Computed values

Within r2SCAN, TeMoO6 (space group Amm2) (at 6 GPa) is found to have a calculated bandgap energy of 0.22 eV.
Within LDA, Al4TeSe2S (space group P3m1) is found to have an electron effective mass m* of 0.47 m_0.
Within r2SCAN, SiSn (space group F-43m) is found to have a single-crystal elastic constant C44 of 52.38 GPa, a Poisson's ratio (Voigt–Reuss–Hill average) of 0.228, a theoretical Vickers hardness (Hv, empirical model) of 6.386 GPa, a longitudinal sound velocity vl (polycrystalline) of 5.176 km s⁻¹, a transverse wave speed cT in a polycrystalline solid of 3.071 km s⁻¹ and a Debye temperature from elastic wave velocities of 336.8 K.
Within PBE, rhombohedral AlBiO3 (at 3 gigapascals) is found to have a calculated direct gap Eg,dir of 2.988 eV.
A free-standing 2D crystal of ZrSnF6 was studied in PBE, where its VBM depth below vacuum equals 6.96 eV.
ZnCd2MgO4 (space group Pm) was studied in PBE0, where its calculated bandgap energy equals 2.74 eV.
Zn2SrAs2 (space group P-3m1) was studied in HSE06@PBE, where its calculated bandgap energy equals 0.90 eV.
Within rev-vdW-DF2, GeGa4Te7 (space group P-3m1) is found to have a mass per unit volume of 6.472 g cm⁻³, an average nearest-neighbor distance ⟨dNN⟩ of 2.832 angstrom and an average Ga-site bond length (6 nearest neighbors) of 2.895 angstrom.
1T-HfSe2 (space group P-3m1) (at 4 GPa) was studied in LDA, where its calculated bandgap energy equals 0.00 eV. When HfSe2 (P-3m1) at ambient pressure is measured, the band gap is 1.1 eV.
Within MACE-MPA-0 (machine-learned potential), ZnK6S4 (space group P63mc) (+1.5% axial strain along [11-20] at fixed cross-section) is found to have a total energy per atom referenced to zero strain of 0.808 meV/atom and a uniaxial stress (tension positive) of 0.578 GPa.
Within r2SCAN, Ag2CO3 (space group P21/m) (-2.4% axial strain along [010] at fixed cross-section) is found to have an average nearest-neighbor distance ⟨dNN⟩ of 1.591 angstrom, a shortest O–neighbor distance in the first coordination shell of 1.284 angstrom and a maximum first-shell bond length around oxygen of 1.300 angstrom.
Within PET-OMat-S (machine-learned potential), MoNbN2 (space group P-3m1) (uniaxial strain ε = -2% along [0001]) is found to have a cell volume per atom of 10.5 Å^3/atom.
Within PBE, CoRu3Mo2 (space group Cm) (uniaxial strain ε = +2.4% along [010]) is found to have a maximum first-shell bond length around cobalt of 2.810 angstrom and a mean transverse normal strain of -0.714 %.
Within PBE+D3(BJ), Sn3SiS8 (space group P-3m1) (on the lattice of Sn3SiSe8) is found to have a calculated bandgap energy of 0.60 eV.
PdNa2C2 (space group P-3m1) ((0001) in-plane biaxial strain of +2.4%, no out-of-plane cell relaxation) was studied in WC, where its total energy per atom referenced to zero strain equals 4.382 meV/atom and its mean biaxial stress (tension positive) equals 1.543 GPa.
Within LDA, WMo (space group Cmme) is found to have a near-Fermi-level density of states (DOS, window half-width ≈ 0.2 eV) of 0.562 states/eV per atom and a mean Fermi velocity ⟨vF⟩ of 7.375 10⁵ m/s.